Calculated properties

According to r2SCAN+rVV10, CdCu$_{2}$Rb$_{2}$Cl$_{6}$ in #12 has a volume of 26.0 Å^3/atom. At the r2SCAN level, Ga$_{2}$FeS$_{4}$ in #82 shows a volume of 21.2 Å^3/atom. Measurements on Ga2FeS4 (P-3m1) find a volume of 19.91 Å³/atom (diffraction). According to r2SCAN, Hg$_{2}$Rb$_{5}$F$_{12}$ in #12 has a volume of 20.3 Å^3/atom. At the r2SCAN level, FeU2Se5 in C2/c shows a volume of 23.5 Å^3/atom. At the r2SCAN+rVV10 level, BaAs$_{2}$ in #14 shows a volume of 29.9 Å^3/atom. Experiment gives BaAs2 (Pc) a volume of 28.99 Å³/atom (diffraction). According to r2SCAN, ScMnPd2 in Fm-3m has a volume of 16.4 Å^3/atom. According to r2SCAN, Li3YBi2S6 in C2/m has a volume of 21.2 Å^3/atom. At the r2SCAN+rVV10 level, BiAc$_{2}$Na$_{3}$S$_{6}$ in #12 shows a volume of 25.8 Å^3/atom. At the r2SCAN level, Cs3Ag2O4 in Cmcm shows a volume of 22.8 Å^3/atom. At the r2SCAN level, Bi$_{2}$AuPd$_{8}$ in #12 shows a volume of 17.1 Å^3/atom. At the r2SCAN level, Ga$_{2}$InAu$_{3}$ in #11 shows a volume of 19.8 Å^3/atom. According to r2SCAN, Ir$_{2}$Rh$_{3}$Cr in #11 has a volume of 13.8 Å^3/atom. At the r2SCAN level, Ti$_{2}$P in #139 shows a volume of 14.7 Å^3/atom. Measurements on Ti2P (P-62m) find a volume of 14.75 Å³/atom (diffraction). At the r2SCAN level, Ti$_{2}$AgLa$_{5}$O$_{7}$S$_{5}$ in #62 shows a volume of 17.9 Å^3/atom. In the lab, it shows a volume of 17.91 Å³/atom (diffraction). According to r2SCAN+U+rVV10, PdMnBr$_{6}$ in #12 has a volume of 26.6 Å^3/atom. At the r2SCAN+rVV10 level, PbBa$_{3}$Te$_{4}$ in #47 shows a volume of 41.0 Å^3/atom. According to r2SCAN, CaOHAt in #12 has a volume of 22.4 Å^3/atom. At the r2SCAN+rVV10 level, Li2ZnSnTe4 in Pc shows a volume of 31.0 Å^3/atom. At the r2SCAN level, Pt$_{3}$BaGeP in #63 shows a volume of 22.0 Å^3/atom. At the r2SCAN+U level, SrY3Fe4O12 in Pm shows a volume of 11.4 Å^3/atom. According to r2SCAN+U, TaCrPb$_{2}$O$_{6}$ in #225 has a volume of 12.5 Å^3/atom. According to r2SCAN, Sn$_{3}$Pd$_{12}$Sb in #123 has a volume of 16.1 Å^3/atom. According to r2SCAN+rVV10, C$_{10}$H$_{15}$NO$_{2}$S in #4 has a volume of 8.6 Å^3/atom. According to r2SCAN, AlPtSr$_{2}$O$_{6}$ in #166 has a volume of 12.2 Å^3/atom. At the r2SCAN level, Au$_{2}$La$_{2}$Sr in #127 shows a volume of 30.1 Å^3/atom. According to r2SCAN, Zn$_{5}$TaTi$_{4}$ in #123 has a volume of 15.4 Å^3/atom. According to r2SCAN, MoMnP in P21/m has a volume of 12.7 Å^3/atom. At the r2SCAN level, SrHgCdF6 in P-31c shows a volume of 17.0 Å^3/atom. According to r2SCAN+U, Ti$_{2}$MnNiLi$_{2}$O$_{8}$ in #12 has a volume of 10.2 Å^3/atom. At the r2SCAN level, ScZrNi4Al2 in P-6m2 shows a volume of 14.4 Å^3/atom. According to r2SCAN, Au$_{8}$Rh in #139 has a volume of 17.1 Å^3/atom. At the r2SCAN level, SnFeMn$_{2}$N in #123 shows a volume of 13.2 Å^3/atom.